DFT results

Crystal & Space group & System & measured & Functional & Remark & Result \\
\hline
AgTlTe & Cmcm, #63 & - & - & PBEsol & without LO-TO splitting & highest zone-center phonon 114 cm-1 \\
CuCdGaTe3 & Cm, #8 & - & - & r2SCAN & - & bulk modulus 49 GPa \\
Ga2MoWO8F2 & P-4m2, #115 & ε = +1.6% along [100], all other strain components zero & - & r2SCAN & - & calculated band gap 3.58 eV \\
Y2NiAuC & P4/mmm, #123 & - & - & PBEsol & - & resistivity times mean free path, ρλ (in the basal plane) 15.58 10⁻¹⁶ Ω m²; resistivity times mean free path, ρλ (along c) 7.540 10⁻¹⁶ Ω m²; Poisson's ratio (Hill average) 0.306; longitudinal speed of sound in a polycrystal 4.805 km/s; transverse speed of sound in a polycrystal 2.542 km/s; elastic Debye temperature 324.2 K \\
Au5Al & P4/mmm, #123 & in the Pt5Al lattice & - & HSE06 & - & calculated band gap 0.00 eV \\
Tl4IrO4 & C2/m, #12 & - & - & r2SCAN & - & density 9.265 g/cm³; mean distance to the nearest neighbour 2.148 Å; lattice constant a 10.92 Å; lattice constant b 5.799 Å; lattice constant c 7.889 Å; β of the conventional cell 129.6 ° \\
BeCd3STe3 & R3m & - & - & TM & - & calculated band gap 0.55 eV \\
TaPO5 & P4/nmm & - & - & PBEsol & - & lowest optical phonon at the zone centre (negative if imaginary) 36.81 cm⁻¹; mean electronic relative permittivity 4.057; long-wavelength refractive index (mean over directions) 2.014; birefringence (extraordinary less ordinary index) 0.063 \\
Y2PtCu & Fm-3m, #225 & - & - & LDA & - & density of states within about 0.2 eV of the Fermi level 0.624 states/eV per atom; mean Fermi velocity 5.359 10⁵ m/s \\
CsRbMg2Cl6 & Fm-3m & - & - & r2SCAN & doubtful & hole mass (harmonic mean over directions) 1.319 m_e \\
TaWMo4 & Cmmm & - & - & AM05 & - & density of states within about 0.2 eV of the Fermi level 0.483 states/eV per atom \\
InGa4P5 & I-4, #82 & - & - & r2SCAN & - & formation energy -0.49 eV/atom \\
CsAg2RhF6 & R-3, #148 & ε = +1.6% along [11-20], all other strain components zero & - & r2SCAN & - & energy relative to the unstrained cell 0.987 meV/atom; uniaxial stress, positive in tension 1.112 GPa \\
AlScN2 & C2/m, #12 & ε_biax = +3% in the (100) plane & - & PBEsol & doubtful & static dielectric constant 69.7 \\
Sn2ZrF8 & C2/m, #12 & - & - & rVV10 & without LO-TO splitting & highest zone-center phonon 566 cm-1 \\
NiZn3 & I4/mmm, #139 & - & - & HISS & - & volume 12.8 Å³/atom \\
Rh7In & Fm-3m, #225 & - & - & HSEsol & - & volume 13.8 Å³/atom \\
tetragonal SiS2 & I-42d, #122 & - & - & LDA & - & calculated smallest direct gap 3.215 eV \\
Mg3Mn3Se4Te2 & P3m1, #156 & +3% biaxial (0001) strain at constant perpendicular cell length & - & r2SCAN & not the ground state & largest spin moment on one atom 4.578 μB; energy relative to the unstrained cell 16.02 meV/atom; mean in-plane stress, positive in tension 2.865 GPa \\
MgCdSnS3 & P3m1 & -0.5% biaxial strain in the (11-20) plane & - & HSE06 & without LO-TO splitting & highest zone-center phonon 302 cm-1 \\
In7As2Sb5 & R3m, #160 & -1.5% uniaxial strain parallel to [11-20] & - & r2SCAN & without LO-TO splitting & highest zone-center phonon 209 cm-1 \\
CsRbSn2O3 & C2, #5 & - & - & r2SCAN & - & electron effective mass 0.99 m_e \\
CdBe3S3Se & Pmm2, #25 & +1.5% uniaxial strain parallel to [100] & - & HSE06 & without LO-TO splitting & highest zone-center phonon 614 cm-1 \\
MgInAlSe3S & P1 & - & - & optB88-vdW & doubtful & hole mass (harmonic mean over directions) 1.029 m_e \\
MgZn2Ge3As6 & C2, #5 & - & - & optPBE-vdW & - & formation energy -0.16 eV/atom \\
Cs2RbTlCl4 & I4/mmm & +1% uniaxial strain along [001] & - & r2SCAN & - & lowest optical phonon at the zone centre (negative if imaginary) -49.65 cm⁻¹ \\
GaSe2 & P1, #1 & - & - & HSE06 & - & volume 27.1 Å³/atom \\
Nb4AlSiC2 & P-6m2, #187 & - & - & r2SCAN & - & resistivity from phonons at 300 K (in the basal plane) 12.74 μΩ cm; resistivity from phonons at 300 K (along c) 115.8 μΩ cm; electron-phonon coupling constant λ 0.267; electrons' mean free path at 300 K 11.76 nm \\
NiCu3In2 & P-3m1, #164 & - & - & MACE-MPA-0 (machine-learned potential) & - & elastic constant C44 18.64 GPa; Poisson's ratio (Hill average) 0.417; longitudinal speed of sound in a polycrystal 3.972 km/s; transverse speed of sound in a polycrystal 1.499 km/s; elastic Debye temperature 206.2 K \\
TaNb3V4Al4 & Pmm2, #25 & ε_biax = -0.5% in the (001) plane & - & r2SCAN+SOC & - & volume 15.4 Å³/atom \\
BaAgGe & P4/nmm & - & - & WC & - & formation energy -0.44 eV/atom \\
In3P2Sb & Cm, #8 & - & In3P2Sb (alloy, F-43m): highest zone-centre phonon = 295 cm⁻¹ (film, room-temperature Raman scattering) & r2SCAN & without LO-TO splitting & highest zone-center phonon 315 cm-1 \\